DFT results

compound  symmetry  system  expt.  theory  remark  computed band-gap energy [eV]
Mn3P  P6_322  -  Mn3P (I-4): band gap 0 eV (a metal, no gap)  HSE06  not the ground state  0.0
VCrPt6  P4/mmm  -1.5% isotropic strain within the (001) plane  -  PBEsol+DMFT  -  0.0
Ti4ReSe8  C2/m  -  -  PBEsol  -  0.0
Al4B3P7  Imm2  -  -  r2SCAN+rVV10  -  1.0
KGaPbS4  I-4  -  -  HSE06  -  2.7
Ba2Pd2TeSeO12  C2  using the Ca2Pd2TeSeO12 cell parameters  -  HSE06  -  3.4
Sc3Hf2ZrRu3Ir3  Imm2  -  -  HSE06  -  0.0
ordered Hf0.75Ti0.25SSe  P-3m1  +0.5% isotropic strain within the (0001) plane  -  vdW-DF-cx  -  0.0
CsFeF6  R-3m  -  -  mTASK  -  2.6
anatase-type SnO2  -  -  SnO2 (rutile, P42/mnm): band gap 3.8 eV (powder, UV-vis-NIR diffuse reflectance)  r2SCAN+rVV10  -  2.4
ordered Hf0.5Ti0.5S0.5Se1.5  Pm  strained +3% in shear between [010] and [100]  -  HSE06+D3(BJ)  -  0.5
Mg2Ge3  C2/m  -  -  r2SCAN  -  0.0